orthorhombic AuGaH₄ (space group Cmmm, No. 65) by GGA-PBE → calculated E_gap 0.00 eV
3R-MoSe₂ (space group R3m, No. 160), +1% biaxial strain in the (0001) plane by DFT-LDA → calculated E_gap 0.76 eV [observed: MoSe2 (3-layer polytype, R3m): optical gap 1.4 eV (nanostructure, 2 layers, 4 K, photoluminescence)]
Al6P5As (space group P3m1), at 3 GPa by GW (G0W0 from PBE) → calculated E_gap 1.95 eV
zinc-blende GaN (space group F-43m) by DFT-LDA → calculated E_gap 1.78 eV [observed: band gap 3.3 eV (zincblende, low temperature)]
orthorhombic Ta₂O₅ (space group Cmmm, No. 65) by HSE06@PBE → calculated E_gap 3.98 eV [observed: Ta2O5 (Amm2): band gap 4.0 eV (powder, diffuse reflectance)]
4H-SiC (space group P6₃mc, No. 186), +4.5% biaxial strain in the (0001) plane, other dimensions held by GFN1-xTB (tight binding) → calculated E_gap 2.39 eV [observed: unstrained SiC (4H, P63mc): band gap 3.2 eV (indirect)]
monoclinic Ge₄SeTe₃ (space group C2/m, No. 12) by HSE06@PBE → calculated E_gap 0.56 eV
wurtzite MgTe, +2.4% biaxial strain in the (0001) plane by GGA-PBE → calculated E_gap 2.13 eV [observed: unstrained MgTe (β, wurtzite, P63mc): band gap 3.49 eV (direct)]